crystal  space group  case  experiment  theory  remark  volume [Å³ per atom]
Ca2C  Fm-3m  -  -  HSE  -  20.5
Hg4ZnSeTe4  R3m  -1% uniaxial strain along [0001]  -  GAM  -  36.4
WNi8  I4/mmm  -  -  GGA-PBEsol  -  10.9
Si3GeC4  Cm  Cm order with 38% unlike pairs  -  HSE  -  10.7
Pb4Po3Te  Pm-3m  -  -  optB88-vdW  -  36.7
CaRuFeP2  I-4m2  -  -  MS-B86bl  -  15.5
Mg2AlVO6  R3  -  -  WC  -  9.7
ZnGaNO  Pca21  +1.5% uniaxial strain along [100]  -  GGA-PBEsol  -  11.7
RbHgTlCl6  P312  -  -  GGA-PBEsol  -  32.2
MgZn2Cl6  C2/m  -  -  r2SCAN+rVV10  -  21.3
C30H20  P-1  at 2 GPa  -  r2SCAN+D3(BJ)  doubtful: the cell isn't fully relaxed  8.5
Ba2GaTaO6  Fm-3m  -  -  SCAN  -  13.1
CaAg2SnS4  I-42m  -  -  r²SCAN  -  25.6
ordered Ge0.5Si0.5O2  Fdd2  uniaxial strain ε = +1.5% along [001]  -  SevenNet-l3i5+D3(BJ) (machine-learned potential)  -  15.2
XeF4  I4/m  at a pressure of 4 GPa  -  r2SCAN+D3(BJ)  -  13.5
WPd7Pt  Imm2  -  -  EAM (force field)  -  15.1
In2Al2NAs3  Pmm2  -  -  r²SCAN  -  21.7
trigonal BaSi2  P-3m1  uniaxial strain ε = -2% along [1-100]  unstrained BaSi2 (P-3m1): volume = 25.20 Å³/atom (diffraction)  LDA  -  23.9
AgAuCu3In  P-3m1  P-3m1 order with 0% unlike pairs  -  r2SCAN+D3(BJ)-ATM+SOC  -  14.8
CuAlTe2  I-42d  ε_biax = -1.5% in the (001) plane  -  GGA-PBEsol  -  26.6
NpI3  P63/m  -  -  AM05+U  -  37.8
Sc2Cr2CSi2  C2/m  -  -  MACE-MPA-0 (machine-learned potential)  -  14.4
Zr3TiSe2Te6  P2/m  -  -  r2SCAN+D3(BJ)  -  28.8
MoP2  C2/m  -2.4% uniaxial strain along [001]  -  HSE  -  14.1
Lu2S3  R-3m  -  -  MACE-MPA-0+D3(BJ) (machine-learned potential)  -  24.2
cubic TiS2  Fd-3m  ε_biax = -1% in the (110) plane  unstrained TiS2 (C2/m): volume = 39.12 Å³/atom (diffraction)  r²SCAN  -  19.4
Y2ScRu9  R-3m  -  -  r²SCAN  -  16.9
Zr3InN2  P63/mmc  at a pressure of 16 GPa  -  r²SCAN  -  14.4
ordered Ge5Sn1.5Si0.5C  Cm  -  -  GFN1-xTB (tight binding)  -  21.8
NbIr2Co  P4/mmm  -  -  PET-OMat-S (machine-learned potential)  -  14.2
Pt4Mg3Al  I4/mmm  -  -  HSE  -  15.1
HfMn2As2  I4/mmm  -  -  PET-OMat-S (machine-learned potential)  -  15.0